Computed values

formula; space group; system; method; remark; result; experiment
copper(II) metasilicate; #51; +3% [010] uniaxial strain, lateral dimensions fixed; LDA+U; not the ground state; calculated VBM–CBM gap 1.69 eV; unstrained CuSiO3 (dehydrated dioptase, R-3): band gap 3.52 eV (powder, 300 K, UV-VIS reflectance)
tetragonal silver tetraiodocadmate; #121; under biaxial strain of -2.4% in the (100) plane; DFT-PBEsol; -; "E_strain 2.339 meV per atom; half-trace of the in-plane stress tensor (compression negative) -0.453 GPa"; -
Pd3Cu; Pm-3m; -; DFT-HSE06; -; ΔEf -0.13 eV per atom; -
Nb4Co3Ir; I4/mmm; -; RPA@r²SCAN; -; energy of mixing ΔE_mix (reference states: NbIr and NbCo, both in space group P4/mmm) 12.05 meV per atom; -
Ga4PAs2Sb; #121; -; DFT-PBEsol; -; "C13 48.15 GPa; C33 105.4 GPa; C44 53.38 GPa; Poisson's ratio from the Hill-averaged bulk and shear moduli 0.243; estimated Vickers hardness (empirical correlation) 6.309 GPa; isotropic aggregate VP 4.875 km s⁻¹"; -
SrN6; #70; -; DFT-PBEsol; -; average volume per atom 14.7 Å³ per atom; -
K2N2Cl; #12; -; DFT-PBEsol; -; average volume per atom 23.0 Å³ per atom; -
In2AlN2As; #156; -; r²SCAN+rVV10; -; calculated VBM–CBM gap 0.00 eV; -